Calculated properties

Q: What does r2SCAN give for MnPdCo5Ni (Amm2)?
A: The density of states within about 0.4 eV of the Fermi level is 0.776 states/eV per atom, the spin polarisation near the Fermi level is -64.37 %, the largest spin moment on one atom is 3.604 μB and the energy of mixing from MnPdNi6 and MnPdCo6 in the P-6m2 structure is -4.583 meV/atom.

Q: What does PBEsol give for a neutral silicon-on-iron antisite (Si_{Fe}) in ScFe4Si2 (P42/mnm) (periodic cell with 28 atoms) (remark: doubtful)?
A: The density of states within about 0.4 eV of the Fermi level is 0.800 states/eV per atom, the spin polarisation near the Fermi level is -7.13 %, the net spin moment of the cell is 13.56 μB and the largest spin moment on one atom is 1.418 μB.

Task: estimate the PBEsol result for In2SnMoO8 (Cmmm).
Answer: mean electron mass 0.53 m_e

Task: estimate the vdW-DF2 result for a (110)-oriented surface of VMnFeAl (F-43m) (film 4.0 angstroms in thickness) (remark: doubtful).
Answer: work function 4.30 eV

Task: estimate the HSE06 result for a (110)-oriented surface of Ti3MnPd4 (P4/mmm) (film 8.7 angstroms in thickness).
Answer: density of states within about 0.2 eV of the Fermi level 0.441 states/eV per atom

Task: estimate the PBEsol result for a neutral Mo vacancy in NbMoN (P4/nmm) (24-atom cell).
Answer: density of states within about 0.4 eV of the Fermi level 0.452 states/eV per atom

Task: estimate the HSE06 result for SrMg5Te6 (C2/m).
Answer: energy of formation -1.10 eV/atom

Task: estimate the PBEsol result for strontium iron molybdate (Sr2FeMoO6) (I4/m).
Answer: density of states within about 0.2 eV of the Fermi level 0.179 states/eV per atom, spin polarisation near the Fermi level -99.53 % and largest spin moment on one atom 3.607 μB

Task: estimate the r2SCAN result for Mo3S3I (R-3).
Answer: density of states within about 0.4 eV of the Fermi level 0.571 states/eV per atom

Task: estimate the r2SCAN result for a (001)-oriented surface of zinc metasilicate (ZnSiO3) (Pnma) (film 9.6 angstroms in thickness).
Answer: electron affinity 3.78 eV

Task: estimate the r2SCAN result for Ni2Al3 (I4/mmm).
Answer: volume 12.4 Å³/atom

Q: What does LDA give for Rb2PdN2O4Cl2 (Cmce)?
A: The calculated widest gap near the Fermi level is 2.044 eV and the calculated gap between filled and empty levels is 2.044 eV.

Task: estimate the HSE06 result for a (11-20)-oriented surface of CuBiS2 (R-3m) (film 10.4 angstroms in thickness).
Answer: electron affinity 4.01 eV

Q: What does r2SCAN give for a neutral vacant tin site (Va_{Sn}) (next to 4 Au and 2 Cu) in Au2Cu3InSn6 (Cm) (36-atom supercell, referenced to the pure elements)?
A: The defect formation energy is 0.85 eV.

Task: estimate the r2SCAN+D3(BJ)-ATM result for a sheet of Pd2GeO6 (C2/m) (2 layers).
Answer: hole mass (harmonic mean over directions) 2.700 m_e

Task: estimate the SevenNet-0 (machine-learned potential) result for Zr3Co4Ge4 (Immm).
Answer: volume 15.3 Å³/atom

Q: What does PBEsol give for a (101)-oriented surface of YV2Al4 (I4/mmm) (film 4.1 angstroms in thickness)?
A: The work function is 4.59 eV.

Q: What does HSE06 give for a neutral Se vacancy (site 1 of 3) in Hg7Se3Te4 (Cm) (42-atom cell, from the pure elements) (remark: doubtful: it includes the strain energy of another functional's geometry)?
A: The defect formation energy is 1.48 eV.

Q: What does r2SCAN give for the (100) surface of Ti3Ta (Imm2) (8.4 Å film)?
A: The density of states within about 0.2 eV of the Fermi level is 1.292 states/eV per atom.

Task: estimate the HSE06 result for TiGa2F8 (C2/m).
Answer: volume 13.7 Å³/atom

Task: estimate the PET-OMat-S (machine-learned potential) result for a substitutional niobium impurity at the cadmium site (Nb_{Cd}) in stannite copper cadmium tin sulphide (I-42m) (sublattice concentration 1/4).
Answer: substitution energy 0.35 eV

Q: What does LDA give for a (001)-oriented surface of perovskite SrIrO3 (film 5.5 angstroms in thickness) (remark: doubtful)?
A: The work function is 4.34 eV.
In the lab, SrIrO3 (orthorhombic perovskite, Pnma) shows a work function of 5.3 eV (film, XPS secondary electron cut-off).

Q: What does rMS-RPBEl give for a substitutional germanium impurity at the gallium site (Ge_{Ga}) (5-fold site) in ScPdGa4 (P21/m) (sublattice concentration 1/16) (remark: doubtful: it includes the strain energy of another functional's geometry)?
A: The substitution energy is 0.42 eV.

Task: estimate the HSE06 result for a substitutional silicon impurity at the lead site (Si_{Pb}) in β-plumbous oxide (sublattice concentration 1/16) (remark: doubtful: it includes the strain energy of another functional's geometry).
Answer: substitution energy -1.35 eV

Task: estimate the r2SCAN+D3(BJ) result for bismuth(III) bromide (BiBr3) (R-3).
Answer: shear modulus (Hill average) 5.70 GPa, Young's modulus (Hill average) 14.56 GPa, elastic constant C11 22.58 GPa, elastic constant C12 9.84 GPa, elastic constant C13 4.77 GPa and elastic constant C33 16.75 GPa

Task: estimate the PET-MAD-S 1.6 (machine-learned potential) result for Pb4Sn4S2Te3Se3 (P2/m).
Answer: elastic Debye temperature 194.5 K

Task: estimate the PBEsol result for Ca3PdIn3Ge2 (P-62m).
Answer: calculated band gap 0.00 eV

Q: What does MGGAC give for Y2ZrZn3 (P-3m1)?
A: The density of states within about 0.2 eV of the Fermi level is 0.796 states/eV per atom.

Q: What does PBEsol+D3(BJ) give for AsP2S6 (P-31m)?
A: The density of states within about 0.4 eV of the Fermi level is 0.321 states/eV per atom and the energy of mixing from AsS2 and PS2 in the P-3m1 structure is -6.727 meV/atom.

Task: estimate the PBEsol result for the (110) surface of Y4ScCu5 (P4/mmm) (4.8 Å film) (remark: doubtful).
Answer: density of states within about 0.2 eV of the Fermi level 1.061 states/eV per atom

Task: estimate the MS-B86bl result for a neutral vacant gold site (Va_{Au}) (next to 3 Au, 3 In and 5 Ni) in PdNi3Au3In3 (P3m1) (periodic cell with 30 atoms).
Answer: density of states within about 0.4 eV of the Fermi level 0.588 states/eV per atom

Q: What does PET-OMat-S (machine-learned potential) give for Rb2Mg2BiAs (Imma)?
A: The bulk modulus is 17 GPa.